Benchmark for pyrochlore Lu2V2O7

Net moment: calculated: GGA-PBEsol 0.182 μB/atom; HSE06 hybrid DFT 0.182 μB/atom; vdW-DF2 0.182 μB/atom; LDA+U 0.182 μB/atom; AM05 0.182 μB/atom; BLYP 0.182 μB/atom; PBE0 0.182 μB/atom; r2SCAN+D3(BJ) 0.182 μB/atom; r2SCAN meta-GGA 0.182 μB/atom; r2SCANh 0.182 μB/atom; PBE+U 0.182 μB/atom; PBEsol+U 0.182 μB/atom; r2SCAN+U 0.182 μB/atom; r2SCAN+SOC 0.182 μB/atom | measured: 0.169 μB (saturation moment per atom, pyrochlore, 4.2 K)
Lattice constant a: calculated: r2SCAN meta-GGA 9.899 Å; PBE+U 9.98 Å | measured: 9.933 Å (X-ray diffraction)
Curie temperature: calculated: r2SCAN+U 60 K; r2SCAN+U fit to orders, Monte Carlo 60 K; r2SCAN+U+rVV10 fit to orders, Monte Carlo 60 K; HSE06 fit to orders, Monte Carlo, by the fit to orders in HSE06 36 K | measured: 72.5 K (pyrochlore); 72 K (by low-field magnetisation measurements, on a polycrystal); 74 K (pyrochlore)